FePO4 (Cmcm): theory against experiment

### Density
| source | value | notes |
|---|---|---|
| PBE | 3.694 g/cm³ | calculated |
| HSE06 | 3.84 g/cm³ | calculated |
| r2SCAN | 3.86 g/cm³ | calculated |
| r²SCAN+rVV10 | 3.92 g/cm³ | calculated |
| PBEsol | 3.876 g/cm³ | calculated |
| r²SCAN+U | 3.85 g/cm³ | calculated |
| r²SCAN+U+rVV10 | 3.91 g/cm³ | calculated |
| measured | 3.86 g/cm³ | ε, orthorhombic, CrVO4 type, 298 K, average of several determinations, X-ray crystal structure |
| measured | 3.84 g/cm³ | ε, metastable high-pressure polymorph |

### Néel temperature
| source | value | notes |
|---|---|---|
| r²SCAN+U | 57 K | calculated |
| measured | 56.5 K | by SQUID magnetometry, on a powder |

### Bulk modulus
| source | value | notes |
|---|---|---|
| r²SCAN+U | 111 GPa | calculated |
| measured | 104 GPa | high-pressure neutron powder diffraction |